Simulation summary

We ran TM on TiSnSSe3 (space group P3m1) (at 1.5 GPa) and found that its calculated min. direct gap is 0.404 eV. We ran HSE06 on Cs5F4Cl (space group No. 12) and found that its calculated min. direct gap is 6.457 eV. We ran PBEsol on RbAg2RhF6 (space group R-3) (+0.8% biaxial strain in the (11-20) plane) and found that its calculated min. direct gap is 1.529 eV. When SiO2 (space group C2) is calculated with LDA, the calculated min. direct gap is 5.708 eV. When SiO2 (P42/mnm) is measured, the optical gap is 8.75 eV (single crystal, 290 K, optical absorption threshold). We ran HSE06 on Mg2PbS3 (space group P-3m1) and found that its calculated min. direct gap is 2.604 eV and its mh* (harmonic average over directions) is 0.400 m₀. When calcium disulfide (space group No. 140) is calculated with LDA, the calculated min. direct gap is 1.752 eV. We ran HSE06 on CdP2 (space group Pna21) (-1.5% uniaxial strain along [010], other dimensions held) and found that its calculated min. direct gap is 2.494 eV. Experiment gives unstrained CdP2 (P43212) a band gap of 2.02 eV (single crystal, 293 K). We ran r²SCANh on KNaCu2Se2 (space group No. 164) (ε_biax = -3% in the (0001) plane, all other strains zero) and found that its calculated min. direct gap is 1.310 eV. When KAgC2 (space group No. 123) is calculated with HSE06, the calculated min. direct gap is 3.608 eV. When NaLaSn2O6 (space group No. 146) is calculated with r²SCAN (remark: doubtful), the calculated min. direct gap is 3.074 eV. We ran PBEsol+D3 on sodium hydrosulfide (space group No. 87) (ε_biax = +2.4% in the (001) plane, all other strains zero) and found that its calculated min. direct gap is 2.873 eV. We ran HSE06 on BaCdSe2O6 (space group R-3) (on the lattice of BaSrSe2O6) and found that its calculated min. direct gap is 5.041 eV. When β-germanium telluride is calculated with PBEsol, the calculated min. direct gap is 0.194 eV. When α-Bi2SeO5 (space group No. 39) (+3% (001) biaxial strain) is calculated with M06-HF, the calculated min. direct gap is 10.46 eV. We ran MS1 on Ba2CaZn3O3S3 (space group No. 146) (-1.5% (0001) biaxial strain) and found that its calculated min. direct gap is 3.085 eV. We ran HSE06 on MoSi2-type FeAl2 and found that its calculated min. direct gap is 1.695 eV.